Computed values

CuAl₂SnSiAs₅ (space group P1)
functional: DFT-r2SCAN
cell volume per atom: 22.9 Å³ per atom

europium(II) metaborate (space group P2₁/c)
functional: DFT-r2SCAN
cell volume per atom: 10.1 Å³ per atom
experiment: EuB2O4 (Pbcn): volume 12.34 Å³/atom (diffraction)

LiY₈Cu₃P₄O₈ (space group P6₃mc)
functional: DFT-r2SCAN
net magnetization: 0.00 μB per atom

Y₅Zr₃N₈ (space group R3̄m)
functional: DFT-r2SCAN
net magnetization: 0.00 μB per atom

ordered Ta₅Te₂.₅Se₆.₅ (space group Cm)
functional: r²SCAN+rVV10
net magnetization: 0.00 μB per atom

MnZn2P2 (space group P-3m1)
functional: DFT-HSE06
calculated smallest direct gap: 1.82 eV

Tm₃Ni₆Al₂ (space group Im3̄m), C interstitial defect (Cᵢ)
functional: DFT-r2SCAN
remark: 4f moments left out
single-atom carbon binding energy in the host: 0.43 eV
relaxation volume Ω_rel of an interstitial carbon atom: -5.3 Å³
change in total magnetic moment of the cell on adding one C atom: 0.00 Bohr magnetons

GaGeS₂ (space group P3̄m1)
functional: r²SCAN+D4
incompressibility: 34 GPa